Calculated properties

crystal & space group & case & theory & remark & bulk elastic modulus [GPa] & observed \\
\hline
Ba$_2$SrZr$_3$O$_9$ & Pmm2, orthorhombic & - & rigid-ion Morse (force field) & doubtful & 181 & - \\
AuLiGa & F-43m, cubic & in the AuZnGa lattice & DFT-LDA & - & 72 & - \\
monoclinic ZrO2 & P21/c & - & DFT (PBEsol) & - & 182 & bulk modulus 210 GPa (ZrO2 type, 7-coordinated) \\
CdZnSSe & P3m1 & - & Stillinger-Weber (force field) & - & 68 & - \\
AgNa$_2$N & P4/mmm, tetragonal & - & PET-OMat-S (machine-learned potential) & - & 32 & - \\
ZrN & Fm-3m & on the lattice of NbN & revPBE & - & 388 & unstrained ZrN (Fm-3m): bulk modulus 248 GPa \\
AgCuSn$_2$ & P-3m1, trigonal & - & SevenNet-0 (machine-learned potential) & - & 74 & - \\
Pd$_2$Ni$_6$GeSi$_3$ & Pm, monoclinic & - & SevenNet-l3i5 (machine-learned potential) & - & 151 & - \\
In₅AlBi₆ & P4̄m2, #115 & - & DFT-LDA & - & 42 & - \\
SrHgAsBr & Pmm2, orthorhombic & - & PET-MAD-S 1.6 (machine-learned potential) & - & 20 & - \\
Li$_4$Ag$_2$ZnSn & R3m, rhombohedral & - & MACE-MPA-0 (machine-learned potential) & - & 41 & - \\
HfC (hafnium monocarbide) & P6$_3$/mmc, hexagonal & - & MACE-MPA-0 (machine-learned potential) & - & 208 & HfC (Fm-3m): bulk modulus 241 GPa (298 K) \\
YScIn$_2$N$_4$ & P2/m, monoclinic & - & PET-OMat-S (machine-learned potential) & - & 161 & - \\
Mg3SSeTe & P3m1 & - & DFT (PBEsol) & - & 45 & - \\
ScInO$_3$ & R3c, rhombohedral & - & MACE-MPA-0 (machine-learned potential) & - & 162 & - \\
YAlN2 & P-6m2 & - & DFT (PBEsol) & - & 153 & - \\